Calculated properties

Compound, Symmetry, Case, expt., Method, Remark, Result
LaMn7O12, Im-3, "neutral O vacancy, 40-atom cell", -, BEEF-vdW, -, DOS within ~0.4 eV of E_F 0.251 states/eV per atom; spin polarisation in the vicinity of the Fermi level 45.08 %; total magnetic moment per cell 56 μ_B; largest local magnetic moment (spin contribution) 4.173 μ_B
D022 TiAl3, -, "Ru(Al) (site 2 of 2), 1/27 substitution", -, HSE06 hybrid DFT, -, substitutional energy 0.19 eV
cubic Hf3 N1 Zr1, No. 221, "O(N), 1/8 substitution", -, optB88-vdW, -, DOS within ~0.4 eV of E_F 0.798 states/eV per atom
tetragonal PtS, -, "Rh(Pt), 1/16 substitution", "PtS (tetragonal, B17, P42/mmc): band gap = 0.64 eV (polycrystal, thermal gap, p-type)", HSE06 hybrid DFT, -, calculated largest eigenvalue gap in the neighborhood of the Fermi level 1.360 eV; calculated E_LUMO − E_HOMO 1.360 eV; total magnetic moment per cell 1 μ_B; largest local magnetic moment (spin contribution) 0.718 μ_B
Au1 Ba1 Mg2, -, "(001) slab, film thickness ~13 Å, plane indexed on the ordered lattice", -, DFT (PBEsol), -, lattice constant a 4.481 Å; unit-cell edge length b 11.54 Å; mean nearest-neighbour distance 2.911 Å; vertical distance between the top and bottom atoms 11.28 Å
orthorhombic Al5 Mo1 Ru6, No. 71, "Ir(Ru) (next to 7 Al and 1 Mo), 1/12 substitution", -, r2SCAN meta-GGA, -, DOS within ~0.4 eV of E_F 0.412 states/eV per atom
triclinic Al2 Ga6 P2 Sb5 Si1, No. 1, two solute atoms near each other, -, DFT-LDA, doubtful: it includes the strain energy of another functional's geometry, defect pairing energy (negative when pairing is favourable) 0.180 eV
tetragonal SrTiO3, -, "Re(Sr), 1/8 substitution", "SrTiO3 (perovskite, I4/mcm): band gap = 3.25 eV (single crystal, 8 K, time-gated photoluminescence)", HSE06 hybrid DFT, -, calculated largest eigenvalue gap in the neighborhood of the Fermi level 2.120 eV; calculated E_LUMO − E_HOMO 0.000 eV; largest local magnetic moment (spin contribution) 1.635 μ_B
rhombohedral Ag1 Co2 Cu1(11-20) surface, No. 160, 3.9 Å thick film, -, r2SCAN meta-GGA, -, magnetization M 0.96 μ_B/atom
orthorhombic Mg1 Sn1 Zn1, No. 36, "Co(Zn), 1/8 substitution", -, GAM, doubtful: it includes the strain energy of another functional's geometry, substitutional energy 0.22 eV
Pt2Ni5Al7, P2/m, -, -, SevenNet-l3i5 (machine-learned potential), -, B_0 167 GPa
Pb8Cd2SeS5Te4, Cm, -, -, SevenNet-0 (machine-learned potential), -, formation energy -0.47 eV/atom
orthorhombic ordered PbSn2Cd0.5Hg0.5Te4, No. 69, -, -, SevenNet-0 (machine-learned potential), -, B_0 37 GPa
perovskite LaZrNO2, -, "C(N), 1/8 substitution", -, r2SCAN meta-GGA, doubtful, total magnetic moment per cell 0.333 μ_B; largest local magnetic moment (spin contribution) 0.165 μ_B
tetragonal Cu2 Pt1(001) surface, No. 141, 11.1 Å thick film, -, r2SCAN+SOC, -, surface energy γ 1.92 J/m2
TiWCo8Al2, P3m1, "neutral Ti-on-Co antisite (site 2 of 4), 36-atom cell, from the pure elements", -, r2SCAN meta-GGA, -, formation enthalpy -0.30 eV
Sc3Bi2Se, C2/m, "Mo substituting for Bi (site 2 of 3), 1 in 12", -, DFT-LDA, -, DOS within ~0.4 eV of E_F 0.374 states/eV per atom
Zn2TaNb3N8, R-3m, -, -, DFT (PBEsol), -, crystal density 7.113 g/cm³; mean nearest-neighbour distance 2.050 Å; lattice constant a 6.143 Å; length of lattice vector c 15.05 Å; Ta–neighbour distance averaged over the 6 closest atoms 2.085 Å; Nb–neighbour distance averaged over the 6 closest atoms 2.087 Å
rhombohedral Cl1 Sc1, No. 166, "isolated sheet, 2L", -, rVV10, -, DOS within ~0.2 eV of E_F 1.851 states/eV per atom
tetragonal Au2 Ca1 Sr2, No. 127, "Sr(Ca)⁰, cell size N_atoms = 40", -, r2SCAN+SOC, -, DOS within ~0.4 eV of E_F 0.577 states/eV per atom
Ta6CrAlC4, P-6m2, "neutral Al-on-Ta antisite (site 1 of 3), 48-atom cell", -, mBEEF, -, DOS within ~0.4 eV of E_F 0.324 states/eV per atom
triclinic Ba1 O8 Ru2, No. 2, -, -, r2SCAN meta-GGA, -, DOS within ~0.4 eV of E_F 0.452 states/eV per atom; spin polarisation in the vicinity of the Fermi level 87.33 %; largest local magnetic moment (spin contribution) 0.455 μ_B
tetragonal ordered Mg2Hf0.5Zr0.5Pb, No. 123, -, -, PET-MAD-S 1.6 (machine-learned potential), -, enthalpy of mixing ΔH_mix from the P4/mmm end members Mg2HfPb and Mg2ZrPb 0.069 meV per atom
Cu2 Pd1 Sc2, -, "(110) slab, thickness t ≈ 12 Å (ordered-cell indices), Au substitution at the outermost Cu sites", -, DFT (PBEsol), -, WF 3.99 eV